Computed values

A15 Nb3Rh, -1% [110] uniaxial strain / DFT-PBEsol / lowest optical phonon at the zone centre (negative if imaginary) 107.1 cm⁻¹
MoN [P63/mmc] / BEEF-vdW / calculated band gap 0.00 eV [experimental value: MoN (phase not stated): band gap = 0 eV (a metal, no gap)]
tetragonal Mg4IrCu [I422] / DFT-r2SCAN / lattice constant a 6.334 Å / lattice constant c 5.374 Å / density 5.437 g/cm³ / mean distance to the nearest neighbour 2.690 Å / shortest distance from Mg to its first shell of neighbours 2.691 Å / longest distance from Mg to its first shell of neighbours 3.503 Å
hexagonal MgLi5 [P-62m], lattice fixed to that of MgSn5 / WC / density of states within about 0.2 eV of the Fermi level 0.516 states/eV per atom
ScNb2Mg [P4/mmm] / PET-OMat-S (machine-learned potential) / lowest optical phonon at the zone centre (negative if imaginary) 152.3 cm⁻¹
trigonal Cs2LiInF6 [P-3m1], [11-20], [0001] shear strain component = +0.75% / DFT-PBEsol / lowest optical phonon at the zone centre (negative if imaginary) 39.65 cm⁻¹
orthorhombic BaSr2O3 [Immm] / DFT-r2SCAN / mean electron mass 0.62 electron masses
rhombohedral Y2In2GaN5 [R-3m], biaxial ε∥ = -1.5%, (10-10) plane / r²SCANh / calculated smallest direct gap 2.580 eV / energy relative to the unstrained cell 5.694 meV/atom / mean in-plane stress, positive in tension -5.048 GPa
hexagonal LaCu3Al2 [P6/mmm] / DFT-r2SCAN / energy of formation -0.32 eV per atom
kesterite Cu2ZnGeS4 [I-4], +2% biaxial strain in the (100) plane / DFT-HSE06 / lowest optical phonon at the zone centre (negative if imaginary) 77.27 cm⁻¹
CuSiPS [R3m] / PET-OMAD-S (machine-learned potential) / shear modulus (Hill average) 42.24 GPa / Young's modulus (Hill average) 110.6 GPa / elastic constant C11 153.9 GPa / elastic constant C12 66.11 GPa / elastic constant C13 61.46 GPa / elastic constant C33 186.9 GPa
trigonal Sb2Al2N3P [P3m1] / DFT (LDA) / density of states within about 0.2 eV of the Fermi level 0.334 states/eV per atom
orthorhombic Mg2LaYZn4In2 [C222] / rMS-RPBEl / volume 21.9 Å³ per atom
cubic Ag3Cd [Pm-3m] / WC / energy of formation -0.06 eV per atom
monoclinic LiYCl4 [C2/m] / PET-MAD-S 1.6+D3(BJ) (machine-learned potential) (remark: without LO-TO splitting) / top optical phonon 311 cm⁻¹
cubic Ti6AgAu [Pm-3] / LAK / energy of formation -0.07 eV per atom
cubic Cu7Co [Fm-3m], lattice fixed to that of Rh7Co / DFT-PBEsol / density of states within about 0.2 eV of the Fermi level 0.708 states/eV per atom / spin polarisation near the Fermi level -53.66 % / largest spin moment on one atom 1.483 μB
rhombohedral KScSe2 [R-3m] / MS1 / energy of formation -1.75 eV per atom
rhombohedral Pb2CdSnSe4 [R3m] / DFT-PBEsol / lowest optical phonon at the zone centre (negative if imaginary) 44.21 cm⁻¹ / mean lattice thermal conductivity at 300 K 0.927 W/(m K) / lattice thermal conductivity across the c axis at 300 K 0.908 W/(m K) / lattice thermal conductivity along the c axis at 300 K 0.966 W/(m K) / mean lattice thermal conductivity at 300 K with a single isotope of each element 0.929 W/(m K)
rhombohedral Mg2HfTiO6 [R3], +1.5% [0001] uniaxial strain / SevenNet-0 (machine-learned potential) / volume 11.2 Å³ per atom
trigonal B3N2P [P3m1] / DFT-r2SCAN / energy of formation -0.51 eV per atom
orthorhombic boron monosulfide [Fmm2], lattice fixed to that of BSe / DFT (LDA) / calculated band gap 1.37 eV [experimental value: BS (rhombohedral (r-BS), R-3m): optical gap = 3.1 eV (powder, absorption onset at 400 nm, p-type, UV-vis absorption)]
rhombohedral CsRb2Au3Bi2 [R-3m] / PET-OMAD-S+D3(BJ) (machine-learned potential) (remark: without LO-TO splitting) / top optical phonon 171 cm⁻¹
AgH [P63/mmc] / WC / lowest optical phonon at the zone centre (negative if imaginary) -1159 cm⁻¹
tetragonal Cs4TlI4Cl [I4] / r²SCAN+SOC (remark: doubtful) / hole mass (harmonic mean over directions) 4.326 m_e
hexagonal LaCuPb [P63mc] / optPBE-vdW / density of states within about 0.2 eV of the Fermi level 0.208 states/eV per atom
TiNbO4 [I-4m2], -2% uniaxial strain along [001] / DFT-r2SCAN (remark: without LO-TO splitting) / top optical phonon 612 cm⁻¹
InAl3Sb4 [R3m] / r²SCAN+rVV10 / calculated band gap 1.11 eV
tetragonal LaScAg2F8 [I4/mmm] / DFT-HSE06 (remark: doubtful: it includes the strain energy of another functional's geometry) / energy of mixing from LaAgF4 and ScAgF4 in the P4/mmm structure 14.01 meV/atom
cubic boron arsenide / CHGNet 0.3.0 (machine-learned potential) / volume 14.2 Å³ per atom [experimental value: volume = 13.63 Å³/atom (diffraction)]
MgZnSe2 [Pmn21] / TPSS / hole mass (harmonic mean over directions) 0.508 m_e
MAX-phase Mo2GaC / TPSS / density of states within about 0.2 eV of the Fermi level 0.578 states/eV per atom / energy relative to the R3m structure -0.17 meV/atom